{"compound": "Ti6CoCu", "space_group": "I4/mmm", "system": "(100) surface, 8.4 Å film", "method": "N12", "density of states within about 0.2 eV of the Fermi level [states/eV per atom]": 1.404}
{"compound": "RbAg3Se2", "space_group": "C2/m", "method": "GGA-PBEsol", "volume [Å³ per atom]": 23.9, "lab value": "volume = 24.75 Å³/atom (diffraction)"}